Computed values

HSE06 predicts that Ag4 Mg3 Sc1 (P4/mmm) has a formation energy of -0.23 eV per atom.

r2SCAN gives AuCrSe2 (R3m) a lowest optical phonon at the zone centre (negative if imaginary) of -42.29 cm⁻¹.

PBEsol predicts that β′-molybdenum(VI) oxide (-2% biaxial strain in the (001) plane) has a volume of 13.1 Å³ per atom. As measured, unstrained MoO3 (P21/c) has a volume of 13.34 Å³/atom (diffraction).

r2SCAN gives Al2 Au2 Se3 Te1 (C2) a mean electronic relative permittivity of 8.074 and a long-wavelength refractive index (mean over directions) of 2.841.

SevenNet-l3i5 (machine-learned potential) gives Hf2 O7 Sc2 (C2/m) a volume of 14.8 Å³ per atom.

PBEsol predicts that Ag1 Ga1 O8 Se2 (C2/m) has a lowest optical phonon at the zone centre (negative if imaginary) of 38.27 cm⁻¹.

PBEsol gives LiGaTe2 (lithium gallium telluride) (P-4m2) (remark: doubtful) a static dielectric constant of 10.6.

PET-OMat-S (machine-learned potential) predicts that Cs2 S2 Te1 (Cmc2_1) (remark: without LO-TO splitting) has a highest zone-center phonon of 341 cm⁻¹.

vdW-DF2 gives Hg1 Pb2 Se6 Sn3 (Cm) a volume of 32.6 Å³ per atom.

OFR2 predicts that IrCu3 (Pmmm) has a volume of 12.2 Å³ per atom.

r2SCAN+D3(BJ)-ATM gives As1 Mg1 Na1 O4 (I-4) a volume of 14.9 Å³ per atom.

PBEsol gives Mn1 O6 Pd2 Pt1 (Cmmm) a magnetic moment of 0.35 μB per atom.

QSGW gives Al1 As1 In1 Sb1 (Pmm2) (-3.6% biaxial strain in the (100) plane) (remark: doubtful: the k-mesh, or the interpolation on it, may be too coarse) a computed band gap of 1.12 eV.

PBEsol gives beta-CuCNS (P6_3mc) (remark: without LO-TO splitting) a highest zone-center phonon of 2167 cm⁻¹. As measured, CuCNS (3-layer polytype, R3m) has a highest zone-centre phonon of 2173 cm⁻¹ (powder, Raman).

r2SCAN predicts that SiO2 (Cc) (+1.6% biaxial strain in the (010) plane) has a computed band gap of 6.26 eV. When unstrained SiO2 (amorphous) is measured, the band gap is 8.8 eV (photoconductivity threshold taken as the gap).

PBEsol predicts that V6Al2C (Immm) has an elastic Debye temperature of 563.0 K.

HSE06 predicts that Mo3Rh (Fm-3m) has a volume of 15.0 Å³ per atom.

MS2 gives Ca3BrCl5 (Amm2) (remark: doubtful) a hole mass (harmonic mean over directions) of 3.304 m_e.

PBEsol predicts that Al2 Ga1 N3 (I-4m2) has a lowest optical phonon at the zone centre (negative if imaginary) of 210.6 cm⁻¹, a mean lattice thermal conductivity at 300 K of 118.5 W/(m K), a lattice thermal conductivity across the c axis at 300 K of 142.1 W/(m K) and a mean lattice thermal conductivity at 300 K with a single isotope of each element of 124.0 W/(m K).

PBEsol predicts that Mg2SiO4 (Fd-3m) (-3% uniaxial strain along [111]) has a volume of 9.3 Å³ per atom. Experimentally, unstrained Mg2SiO4 (Fd-3m) has a volume of 9.36 Å³/atom (diffraction).

GAM predicts that I1 In1 O6 Sr1 (P312) (on the lattice of RaInO6I) has a computed smallest direct gap of 1.869 eV.

HSEsol gives Br1 F2 I1 O2 Pb4 (Cmm2) a volume of 22.2 Å³ per atom.

HSE06 gives Mo1 P1 V1 (P-62m) (on the lattice of NbVP) a computed band gap of 0.00 eV.

SCAN gives epsilon1-copper germanide (+1% biaxial strain in the (010) plane) a density of states within about 0.2 eV of the Fermi level of 0.269 states/eV per atom.

HISS predicts that Fe1 Ga1 Mn2 (P4/mmm) (remark: doubtful: it relaxed to a cell whose proportions differ from the given one's by over 8%) has a magnetic moment of 2.78 μB per atom. In the lab, Fe1 Ga1 Mn2 (tetragonal Heusler (D0_22-type), I4/mmm) shows a saturation moment per atom of 0.1775 μB (5 K, magnetometry).

HISS gives C1 S2 Se1 Y4 (P2/m) a density of states within about 0.2 eV of the Fermi level of 0.228 states/eV per atom.

r2SCAN gives C3 Nb1 Zr2 (I4/mmm) a density of states within about 0.2 eV of the Fermi level of 0.239 states/eV per atom, a Drude plasma energy (mean over directions) of 5.190 eV, a Drude plasma energy (in the basal plane) of 5.053 eV, a Drude plasma energy (along c) of 5.453 eV, a resistivity times mean free path, ρλ (mean over directions) of 13.58 10⁻¹⁶ Ω m² and a resistivity times mean free path, ρλ (in the basal plane) of 14.20 10⁻¹⁶ Ω m².

r2SCAN predicts that Al1 Pt3 Ta1 (Cmcm) has a density of states within about 0.2 eV of the Fermi level of 0.310 states/eV per atom.

LDA gives Hf3ZnN (Pm-3m) a density of states within about 0.2 eV of the Fermi level of 0.492 states/eV per atom.

HSE06 gives Ge1 Ir1 (P2_13) a volume of 14.3 Å³ per atom. Experiment gives Ge1 Ir1 (Pnma) a volume of 15.37 Å³/atom (diffraction).

r2SCAN gives Al3 In2 P2 Sb3 (R3m) (at 1 GPa) a change in volume of -1.637 %.

r2SCAN gives Be1 Li1 Sb1 (P4/nmm) a density of 4.494 g/cm³, a mean distance to the nearest neighbour of 2.559 Å, a lattice constant a of 3.889 Å, a lattice constant c of 6.730 Å and a mean distance from the Be site to its 10 nearest neighbours of 2.908 Å.